## MoRb4SeS3 (space group R3m, no. 160)
PBE results
hole effective mass (harmonic mean over directions): 2.503 m0
largest local spin magnetic moment μ<sub>spin</sub>: 1.405 μB
Rb<sub>4</sub>MoS<sub>4</sub>–Rb<sub>4</sub>MoSe<sub>4</sub> mixing energy (P-43m endmembers as reference): 0.290 meV per atom

## MoO<sub>8</sub>V<sub>2</sub> (space group P2)
PBEsol results
remark: doubtful: it relaxed to a cell whose proportions differ from the given one's by over 8%
hole effective mass (harmonic mean over directions): 1.902 m0

## (0 0 1)-oriented pseudobrookite-type magnesium dititanate surface, 10.0 Å thin film
PW91 results
E<sub>vac</sub> − E<sub>VBM</sub>: 6.12 eV

## wurtzite ZnTe (space group P63mc), (11-20) surface, 4.4 Å film
WC results
remark: doubtful: it includes the strain energy of another functional's geometry
E<sub>surf</sub>: 0.25 J/m2
experimental value: ZnTe (F-43m): surface energy 0.56 J/m² ((110) face, fracture energy, fracture experiments)

## GaAl2N3 (space group P3m1)
GLLB-SC results
calculated minimum vertical band gap: 4.814 eV
experimental value: GaAl2N3 (alloy, P63mc): band gap 4.87 eV (film, optical transmittance and reflectance)

## Sn2KAsBr2 (space group P-6m2, no. 187)
PBE results
remark: doubtful: it includes the strain energy of another functional's geometry
E<sub>f</sub>: -0.76 eV/atom

## GaAlNP (space group P3m1), (11-20) surface, 3.5 Å film
PBEsol results
mean distance to the closest neighbouring atom: 1.919 Å
distance between the top and bottom atomic planes of the slab: 2.745 Å
shortest interatomic distance: 1.788 Å

## SeTe<sub>5</sub>Zn<sub>6</sub> (space group P-4m2)
PBEsol results
D<sub>calc</sub>: 5.699 g/cm^3
mean distance to the closest neighbouring atom: 2.587 Å
unit-cell edge length a: 4.247 Å
length of lattice vector c: 17.92 Å
average bond length from Te to its 4 closest atoms: 2.617 Å

## H<sub>2</sub>KNa (space group P4/mmm)
LDA results
unit-cell edge length a: 3.634 Å
length of lattice vector c: 5.131 Å
D<sub>calc</sub>: 1.571 g/cm^3
mean distance to the closest neighbouring atom: 2.566 Å
shortest interatomic distance: 2.566 Å

## H<sub>4</sub>NbTi (space group R-3m), zirconium on the titanium site, substitution level 1/4
PBEsol results
electronic DOS in a window of about ±0.4 eV centered on the Fermi energy: 0.385 states/eV per atom

## α-GeTe (space group R3m), neutral O interstitial, 32-atom cell, Ge-rich
PBEsol results
remark: doubtful: it includes the strain energy of another functional's geometry
energy of formation: -0.75 eV

## (0 1 0)-oriented IrO<sub>4</sub>Ti surface (space group Cmmm), 9.7 Å thin film
PBEsol results
work function φ: 5.74 eV

## ZrTi4N5 (space group I4/m), neutral Ti vacancy, 30-atom cell, from the pure elements
SevenNet-l3i5 (machine-learned potential) results
energy of formation: 3.04 eV

## zirconium (Zr) (space group Fm-3m), (0 0 1) facet, 6.7 Å thin film
r²SCAN results
electronic DOS in a window of about ±0.2 eV centered on the Fermi energy: 1.906 states/eV per atom

## InGa3S4 (space group P3m1), neutral Ga vacancy (site 1 of 3), 32-atom cell
PBE+D3(BJ) results
average nearest-neighbor outward relaxation at the defect site: -0.579 Å
maximum host-atom displacement Δr<sub>max</sub>: 1.204 Å

## (0001)-oriented Au<sub>3</sub>La surface (space group P6<sub>3</sub>/mmc), 9.4 Å thin film
vdW-DF-cx results
work function φ: 3.69 eV

## La<sub>2</sub>O<sub>9</sub>Si<sub>3</sub> (space group P6<sub>3</sub>/m), gallium on the silicon site, substitution level 1/6
HSE06 results
calculated largest eigenvalue gap in the neighborhood of the Fermi level: 5.691 eV
calculated E<sub>LUMO</sub> − E<sub>HOMO</sub>: 0.197 eV
total spin magnetic moment of the cell: 1 μB
largest local spin magnetic moment μ<sub>spin</sub>: 0.185 μB

## tantalum pentoxide (Ta<sub>2</sub>O<sub>5</sub>) (space group Pmmn), (0 1 0) facet, 19.7 Å thin film
PBE results
E<sub>vac</sub> − E<sub>VBM</sub>: 5.60 eV

## zinc-blende GeSi
PBEsol results
shear modulus (VRH average): 57.41 GPa
Young's modulus E in the Hill approximation: 139.2 GPa
ν (Hill average): 0.213
isotropic aggregate V<sub>P</sub>: 6.322 km/s
isotropic aggregate V<sub>S</sub>: 3.819 km/s
θ<sub>D</sub> from elastic constants: 453.8 K

## (1 1 0)-oriented LiN<sub>3</sub>Si<sub>2</sub> surface (space group Cmc2<sub>1</sub>), 9.2 Å thin film
revTPSS results
remark: doubtful: it includes the strain energy of another functional's geometry
E<sub>surf</sub>: 1.75 J/m2

## HgMgS<sub>4</sub>Zn<sub>2</sub> (space group Pm)
PET-OMAD-S (machine-learned potential) results
HgZnS<sub>2</sub>–MgZnS<sub>2</sub> mixing energy (R3m endmembers as reference): -0.940 meV per atom

## Al<sub>2</sub>NbRu (space group I-4m2)
WC results
electronic DOS in a window of about ±0.4 eV centered on the Fermi energy: 0.527 states/eV per atom

## FeMnNi (space group P3m1)
PBE results
remark: doubtful: it includes the strain energy of another functional's geometry
E<sub>f</sub>: 0.08 eV/atom

## AsCl<sub>2</sub>PSn<sub>2</sub> (space group Pm)
r²SCAN+D3(BJ) results
average layer spacing d<sub>avg</sub>: 6.388 Å

## WMo3S6Se2 (space group P3m1), P substituting for S (site 4 of 6), 1 in 18
LDA results
remark: doubtful
total spin magnetic moment of the cell: 0.198 μB
largest local spin magnetic moment μ<sub>spin</sub>: 0.065 μB

## ScInN2 (space group R-3m)
r²SCAN+D3(BJ) results
θ<sub>D</sub> from elastic constants: 623.8 K

## (1 0 0)-oriented As<sub>2</sub>Ni<sub>2</sub>Sr surface (space group I4/mmm), 6.2 Å thin film
PBE results
E<sub>surf</sub>: 0.89 J/m2

## Ni4GeSi (space group Pmn21)
r²SCAN results
electronic DOS in a window of about ±0.4 eV centered on the Fermi energy: 0.407 states/eV per atom

## ClSbSn<sub>2</sub> (space group R-3m), oxygen on the chlorine site, substitution level 1/7
LDA results
calculated E<sub>LUMO</sub> − E<sub>HOMO</sub>: 0.000 eV

## FeNi<sub>3</sub> (space group I4/mmm)
PBE results
volume: 11.1 A^3/atom
experimental value: FeNi3 (Pm-3m): volume 11.14 Å³/atom (diffraction)

## (0 1 0)-oriented AgSeTl surface (space group Pnma), 11.5 Å thin film
PBEsol results
E<sub>surf</sub>: 0.35 J/m2

## WSeTe (space group P-3m1), sheet, 1 layer
rev-vdW-DF2 results
calculated E<sub>gap</sub>: 1.35 eV